compound; space group; case; functional; remark; result; experimental value
Ac₄BiO₄Br; C2/m; -; r²SCANh; -; E_f -3.15 eV per atom; -
Nb₆C₃Te₅; P31m; -; DFT (PBE); -; E_f -0.49 eV per atom; -
La₂AuTl; Pmma; -; r2SCAN meta-GGA; -; E_f -0.67 eV per atom; -
OsAsS; Fdd2; -; HSE06 hybrid DFT; -; calculated band-gap energy 1.55 eV; OsAsS (P21/c): band gap = 1.3 eV (powder, 300 K, optical)
NaHgF6; I-4; -; r2SCAN meta-GGA; -; average volume per atom 15.5 Å³ per atom; -
Mn2GeO6; P42/mnm; transition: Néel; r²SCAN+U fit to orders; -; "Weiss constant from a fit to ordered spin states -71 K; magnon bandwidth W from a fit to the energies of magnetic configurations 13 meV; magnon velocity from energy mapping 4.0 km/s"; -
KNaPdF4; Pmmm; -; HSE06 hybrid DFT; -; calculated smallest valence-to-conduction band separation at the same k-point 3.17 eV; -
Rb₄CuO₂I₂; Fmmm; -; r²SCAN+rVV10; -; "largest local moment 0.58 μB; magnetization 0.00 T; E(lowest non-FM order) − E(FM) -8 meV per magnetic atom"; -
Cr₂TiTe₄; C2/m; -; DFT (PBE); -; average volume per atom 25.0 Å³ per atom; -
A15 Zr₃Au; -; -; DFT (PBE); -; magnetization M 0.00 μ_B/atom; -
CuNiBr₄; Pc; element: Cu; r²SCAN+U+V; -; "average linear-response Hubbard U (r2SCAN) 5.68 eV; average metal–ligand intersite Hubbard V from linear response (r2SCAN) 0.11 eV"; -
Ba3AsN; Pnma; -; r²SCAN+rVV10; -; E_f -1.04 eV per atom; -
CaEuS2; R-3m; -; r²SCAN+rVV10; the magnetic order is undecided; "largest local moment 6.78 μB; magnetization 0.85 T; abs((N_↑ − N_↓)/(N_↑ + N_↓)) at E_F 94 %; E(lowest non-FM order) − E(FM) 4 meV per magnetic atom"; -
Sr₃La₂Mn₂O₉; I4mm; -; r2SCAN meta-GGA; -; "theoretical density 5.83 g/cm³; energy relative to competing phases 39 meV per atom; atomization energy per atom 5.80 eV per atom; electronic DOS g(E_F) 0.07 per eV per atom"; -
ScVSi; P6̄2m; -; r2SCAN meta-GGA; -; B_0 123 GPa; -
MnCrF₄; I4₁md; -; a test of r²SCAN+U's magnetic order (no splitting calculated); -; mean altermagnetic spin-splitting energy calculated with the HSE06 hybrid functional 0.000 eV; -